When the (001) surface plane of orthorhombic InSe (space group Pnnm) (film 12.4 angstroms in thickness) is calculated with DFT (LDA) (remark: doubtful: it includes the strain energy of another functional's geometry), the specific surface energy is 0.69 J/m^2.
When tantalum incorporated on the niobium sublattice (next to 4 S and 2 Se) in orthorhombic NbWSSe3 (space group Pmm2) (1 of 4 replaced) is calculated with DFT (LDA) (remark: doubtful: the cells may differ in a second way, such as a distortion that only some of them made, so their differences needn't come from the stated change), the N(E) within ~0.4 eV of E_F is 0.413 states/eV per atom.
We ran DFT-PBEsol on the (001) surface plane of monoclinic HfTiO4 (space group C2/m) (film 21.6 angstroms in thickness) and found that its theoretical direct band gap is 2.865 eV.
We ran DFT-PBE on the (110) surface plane of cubic Al (space group Fm-3m) (film 5.7 angstroms in thickness) (remark: doubtful: it includes the strain energy of another functional's geometry) and found that its specific surface energy is 0.88 J/m^2. Measurements on Al (Fm-3m) find a mean surface energy of 0.98 J/m² (crystal-vapor).
We ran DFT-PBE on the (11-20) surface of MgZnO2 (space group R-3m) (7.6 Å film) and found that its specific surface energy is 1.72 J/m^2.
We ran WC on the (11-20) surface of CoCuAl3 (space group P3m1) (8.1 Å film) and found that its N(E) within ~0.2 eV of E_F is 0.484 states/eV per atom.
We ran HSE03 on cadmium incorporated on the gold sublattice in cubic RbAu (space group Pm-3m) (1 of 16 replaced) and found that its largest single-site spin moment (m_max) is 0.014 Bohr magnetons.
We ran AM05 on vanadium incorporated on the molybdenum sublattice (site 1 of 2) in tetragonal CaPbMo2O8 (space group I-4) (1 of 4 replaced) (remark: doubtful: it includes the strain energy of another functional's geometry) and found that its energy of substitution is 0.70 eV.
When rhombohedral BiFeO3 is calculated with DFT-r2SCAN (remark: not the ground state), the volume is 12.6 A^3/atom. Experiment gives it a volume of 12.47 Å³/atom (295 K, diffraction).
When neutral antisite gallium on the aluminum sublattice (site 3 of 5) in trigonal GaAl5P3As3 (space group P3m1) (48 atoms per supercell, pure elements as reference) is calculated with DFT-r2SCAN, the formation enthalpy is 0.38 eV.
When the (010) surface plane of gamma-AlH3 (film 11.0 angstroms in thickness) is calculated with DFT (LDA) (remark: doubtful: it includes the strain energy of another functional's geometry), the specific surface energy is 0.58 J/m^2.
When monoclinic InGaAl2N4 (space group Pm) is calculated with DFT (LDA), the alloy formation enthalpy from the Pmn21 parent compounds GaAlN2 and InAlN2 is 15.77 meV atom⁻¹.
When orthorhombic Ta2NbSi6 (space group C222) is calculated with DFT-r2SCAN, the theoretical bandgap energy is 0.00 eV.
We ran PET-OMat-S (machine-learned potential) on antimony incorporated on the arsenic sublattice in rhombohedral Au3AsS3 (space group R3c) (1 of 4 replaced) and found that its energy of substitution is -0.38 eV.
When the (11-20) surface plane of rhombohedral PtAg3Cu4 (space group R3m) (film 4.1 angstroms in thickness) is calculated with PET-OMat-S (machine-learned potential), the specific surface energy is 1.30 J/m^2.
When a neutral Zr vacancy in C15 ZrMo2 (space group Fd-3m) (24-atom cell) is calculated with DFT-r2SCAN, the N(E) within ~0.4 eV of E_F is 0.807 states/eV per atom.